Hg5Cs2Cl12 (space group C2/m) by r2SCAN+rVV10 -> V/N 29.1 Å³ per atom
SrCeN2 (space group Pmm2) by r2SCAN -> V/N 17.3 Å³ per atom; vs experiment: SrCeN2 (R-3m): volume 17.00 Å³/atom (diffraction)
WTa4B4 (space group Immm) by PBE -> ρ_calc 14.73 g cm⁻³, energy relative to the most stable decomposition products 19 meV/atom, cohesion energy 8.05 eV/atom, density of states at the Fermi level 0.24 per eV per atom
Ni8NbTe2 (space group P-3) by r2SCAN+rVV10 (remark: the magnetic order is undecided) -> magnetization M 0.00 μ_B/atom
Rh2PtO4 (space group Pmn2_1) by r2SCAN -> magnetization M 0.10 μ_B/atom
GdHO (space group F-43m) by r2SCAN -> ρ_calc 7.49 g cm⁻³, energy relative to the most stable decomposition products -42 meV/atom, cohesion energy 5.47 eV/atom
Cr2AsO6 (space group C2/m) by r2SCAN -> V/N 9.5 Å³ per atom
Pd3K2S6 (space group C2/m) by r2SCAN+rVV10 -> magnetization M 0.00 μ_B/atom
TlSbSe2 (space group P2_1/c) by r2SCAN -> magnetization M 0.00 μ_B/atom
VBr3 (space group C2/c) by HSE06 -> max. atomic moment 1.79 μ_B, spontaneous magnetization 0.00 T
Rb4ZnO3 (space group Cc) by PBE -> V/N 24.6 Å³ per atom
BiAg3Cl6 (space group R-3) by r2SCAN -> high-frequency dielectric constant ε∞ (r2SCAN) 4.43
K2RbAs (space group Fm-3m) by r2SCAN -> ρ_calc 2.93 g cm⁻³, energy relative to the most stable decomposition products 14 meV/atom, cohesion energy 1.76 eV/atom
CuKF4 (space group Cmc2_1) by r2SCAN -> magnetization M 0.00 μ_B/atom
Ni9O8F2 (space group C2/m), transition: Curie by r2SCAN linear response, Monte Carlo -> TC (linear response) 390 K
Cu2GaAlSe4 (space group I-4) by DD-r2SCANH with spin-orbit coupling -> difference between the lowest direct and fundamental band gaps (E_dir − Eg) in DD-r2SCANH 0.00 eV